Crystal	Symmetry	System	Functional	Mean atomic volume [Å^3/atom]	experiment
tetragonal Cd1 O4 Sn2 Zn1	P4mm, no. 99	under 2 GPa pressure	r2SCAN+D3(BJ)	14.4	-
ilmenite-type LiAsO$_{3}$	-	(0001)-plane biaxial strain: +1.6%	PET-OMAD-S (machine-learned potential)	10.1	unstrained LiAsO3 (R-3): volume = 9.48 Å³/atom (diffraction)
orthorhombic Hf1 Si8 Ti3	Amm2, no. 38	-	PET-OMat-S (machine-learned potential)	14.9	-
InGa2As3	Imm2	at 1.5 GPa	PET-OMat-S (machine-learned potential)	25.0	-
orthorhombic Al1 O4 Ta1	Cmmm, no. 65	(100)-plane biaxial strain: -1%	PET-OMAD-S (machine-learned potential)	10.1	unstrained Al1 O4 Ta1 (C2/m): volume = 11.73 Å³/atom (diffraction)
monoclinic Ge1 Nb3 Ru3 Si2 Sn1	Pm, no. 6	-	r²SCAN	17.1	-
trigonal Co2 Ni1 Si6	P-3m1, no. 164	-	PBEsol	12.6	-
monoclinic Ni3 Sb2 Sn2	Cm, no. 8	(001)-plane biaxial strain: -1.5%	MACE-MPA-0 (machine-learned potential)	18.3	-
monoclinic Ga1 O10 Sb4 V1	Cm, no. 8	(001)-plane biaxial strain: -2.4%	PET-OMat-S (machine-learned potential)	14.8	-
GeSi6	R3m	+2% biaxial strain in the (0001) plane	MACE-MPA-0 (machine-learned potential)	21.4	-
trigonal C2 Si1 Ta1	P3m1, no. 156	(0001)-plane biaxial strain: +4.5%	MACE-MPA-0 (machine-learned potential)	13.0	-
In3GaPAs3	Pmm2	-	PBEsol	26.1	-
PbZn5SeTe5	P3m1	-	MACE-MPA-0 (machine-learned potential)	31.3	-
orthorhombic O1 Rb1 S1 Y1	Pmm2, no. 25	-	r²SCAN	28.4	-
L12 PdCu$_{3}$	Pm-3m, no. 221	-	r²SCAN	12.4	volume = 12.56 Å³/atom (diffraction)
ZrRu3C	Pm-3m	-	PET-OMat-S (machine-learned potential)	13.7	-
monoclinic Na8 O12 Sn1 Ti3	C2, no. 5	-	PET-MAD-S 1.6+D3(BJ) (machine-learned potential)	10.9	-
double perovskite Ba$_{2}$AgO$_{6}$I	-	-	PBEsol	14.9	-
trigonal Cr1 N2 Ta1	P3m1, no. 156	-	PBE	11.8	-
trigonal Al1 Ga1 P2	P3m1, no. 156	under 1.5 GPa pressure	SevenNet-l3i5+D3(BJ) (machine-learned potential)	19.9	-
tetragonal In1 Nb1 O4	I-4m2, no. 119	under 15 GPa pressure	PBEsol	12.8	In1 Nb1 O4 (P2/c) at ambient pressure: volume = 11.96 Å³/atom (diffraction)
LiPdGa2	Fm-3m	+2.4% biaxial strain in the (001) plane	PET-MAD-S 1.6 (machine-learned potential)	14.4	unstrained LiPdGa2 (Fm-3m): volume = 13.87 Å³/atom (diffraction)
orthorhombic Nb3 O8 Ta1	C222, no. 21	(100)-plane biaxial strain: +1%	r²SCAN	12.1	-
Fe2Co3Ni3	P4mm	-	PBEsol	10.6	-
monoclinic Ge1 O8 Si3	P2/m, no. 10	uniaxial [100] strain of -3.6%	rigid-ion Morse (force field)	8.5	-
orthorhombic Ge1 O6 Si2	C222, no. 21	-	PET-MAD-S 1.6 (machine-learned potential)	14.5	-
tetragonal Cs1 Cu1 Na2 Se2	P4mm, no. 99	-	r²SCAN	31.5	-
infinite-layer CaCuO$_{2}$	-	-	PBEsol	11.5	-
zinc-blende SnC	F-43m, no. 216	uniaxial [110] strain of -1.6%	PBEsol	15.8	-
Mg5Cd3S8	P222	-	PBEsol	23.3	-
monoclinic C1 O4 Si1	P2$_{1}$, no. 4	-	LDA+U	9.1	-
infinite-layer CaCoO$_{2}$	P4/mmm, no. 123	-	PET-OMat-S (machine-learned potential)	12.3	-